Simulation summary

According to DFT (PBEsol), ScCdInO4 (R3m) (remark: without LO-TO splitting) has a highest phonon wavenumber at q = 0 (without LO–TO splitting) of 575 cm^-1. At the DFT (PBE) level, SnHfO4 (Cmmm) (on the lattice of SnGeO4) (remark: without LO-TO splitting) shows a highest phonon wavenumber at q = 0 (without LO–TO splitting) of 919 cm^-1. According to PET-OMat-S (machine-learned potential), AlN (aluminum nitride) (remark: without LO-TO splitting) has a highest phonon wavenumber at q = 0 (without LO–TO splitting) of 708 cm^-1. Experiment gives AlN (F-43m) a highest zone-centre phonon of 646 cm⁻¹ (film, infrared spectroscopic ellipsometry). According to DFT (PBEsol), ordered Si0.5Ge0.5 (P-3m1) (remark: without LO-TO splitting) has a highest phonon wavenumber at q = 0 (without LO–TO splitting) of 473 cm^-1. As measured, Si0.5Ge0.5 (diamond-type random alloy, Fd-3m) has a highest zone-centre phonon of 490 cm⁻¹ (film, 300 K, Raman scattering). At the PET-MAD-S 1.6+D3(BJ) (machine-learned potential) level, alpha2-Ti3Ga (-0.75% uniaxial strain along [11-20]) (remark: without LO-TO splitting) shows a highest phonon wavenumber at q = 0 (without LO–TO splitting) of 297 cm^-1. According to DFT (LDA), BN (Fmm2) (+3% biaxial strain in the (010) plane) (remark: without LO-TO splitting) has a highest phonon wavenumber at q = 0 (without LO–TO splitting) of 1253 cm^-1. When unstrained BN (hexagonal, AA' stacking, P63/mmc) is measured, the highest zone-centre phonon is 1366 cm⁻¹ (Raman spectroscopy). According to DFT (PBEsol), hexagonal close-packed lutetium (remark: without LO-TO splitting) has a highest phonon wavenumber at q = 0 (without LO–TO splitting) of 126 cm^-1. According to DFT (PBEsol), HfSiS (P4/nmm) (+2% biaxial strain in the (001) plane) (remark: without LO-TO splitting) has a highest phonon wavenumber at q = 0 (without LO–TO splitting) of 337 cm^-1. According to PET-MAD-S 1.6 (machine-learned potential), HfTa3Si4 (Pm) (remark: without LO-TO splitting) has a highest phonon wavenumber at q = 0 (without LO–TO splitting) of 467 cm^-1. According to PW91, a sheet of SnS2 (tin disulfide) (+1.5% biaxial strain in its plane) (remark: without LO-TO splitting) has a highest phonon wavenumber at q = 0 (without LO–TO splitting) of 338 cm^-1. At the PET-OMAD-S (machine-learned potential) level, Si6Ge5Sn (Cm) (remark: without LO-TO splitting) shows a highest phonon wavenumber at q = 0 (without LO–TO splitting) of 481 cm^-1. According to PET-OMat-S (machine-learned potential), Sr2GaAl2Ge (Pmm2) (remark: without LO-TO splitting) has a highest phonon wavenumber at q = 0 (without LO–TO splitting) of 329 cm^-1. According to DFT (PBE), HfSi3O8 (P3) (remark: without LO-TO splitting) has a highest phonon wavenumber at q = 0 (without LO–TO splitting) of 1191 cm^-1. At the DFT (PBE) level, Sn2HgSeTe2 (P3m1) (remark: without LO-TO splitting) shows a highest phonon wavenumber at q = 0 (without LO–TO splitting) of 123 cm^-1. According to PBE+D3(BJ), Y2Se3 (yttrium(III) selenide) (R-3m) (remark: without LO-TO splitting) has a highest phonon wavenumber at q = 0 (without LO–TO splitting) of 222 cm^-1. According to PET-MAD-S 1.6 (machine-learned potential), Ta3NbC4 (Cmmm) (remark: without LO-TO splitting) has a highest phonon wavenumber at q = 0 (without LO–TO splitting) of 633 cm^-1.